MgLa2Cu2 (P4/mbm): calculated and measured properties

Lattice constant c: calculated: PBE 3.955 Å; r2SCAN 3.872 Å | expt.: 3.963 Å (diffraction); 3.97 Å (Mo2FeB2 type)
Volume: calculated: r²SCAN+rVV10 24.3 Å³/atom; PBEsol 23.59 Å³/atom; SevenNet-0 (machine-learned potential) 24.47 Å³/atom; PBE 24.87 Å³/atom; MACE-MPA-0 (machine-learned potential) 24.56 Å³/atom; PBE+D3 24.23 Å³/atom; r2SCAN 24.67 Å³/atom | expt.: 24.86 Å³/atom (diffraction)
Lattice constant a: calculated: r2SCAN 7.974 Å; PBE 7.93 Å | expt.: 7.919 Å (Mo2FeB2 type); 7.921 Å (X-ray diffraction)